{"compound": "CrSb2", "space_group": "Fdd2, no. 43", "system": "-3% (010) biaxial strain", "method": "PET-OMat-S (machine-learned potential)", "atomic volume [Å³ per atom]": 22, "experiment": "unstrained CrSb2 (Pnnm): volume 22.59 Å³/atom (diffraction)"}